First-principles data

Formula; Space group; System; Functional; Result; measured
GaInNi₄Sn₂; Pmmm; at the lattice parameters of Ni₄InGaAl₂; GGA-PBE; N(E) within ~0.2 eV of EF 0.247 states/eV per atom; -
InBSb2; P-4m2; -; GGA-PBEsol; volume 25 A^3/atom; -
alpha-SnCN2H5I3; Amm2; +3% uniaxial strain along [010]; r²SCAN; "directionally averaged hole effective mass (harmonic mean) 0.115 m_0; ΔE vs. the undeformed cell -0.002 meV per atom; tension-positive uniaxial stress -0.001 GPa"; -
Mg₄O₈PbSi; F4̄3m; +1% (111) biaxial strain; HSE06@PBE; calculated band-gap energy 3.3 eV; -
InNO₄; P3₁21; -; MS2; me* 0.32 m_0; -
Ta2O5; Cmmm; -; GGA-PBEsol; volume 14 A^3/atom; Ta2O5 (Pmmm): volume 12.73 Å³/atom (diffraction)
O₆Pb₂SnTi; P4/mmm; -; GGA-PBEsol; "lattice parameter a 4.010 angstrom; c 7.967 angstrom; ρ 8.774 g cm⁻³; average nearest-neighbour interatomic distance 2.131 angstrom; shortest Pb nearest-neighbour distance 2.769 angstrom; longest Pb bond length in the first coordination shell 2.884 angstrom"; -
SiMoO5; Amm2; -; r²SCAN; N(E) within ~0.2 eV of EF 0.161 states/eV per atom; -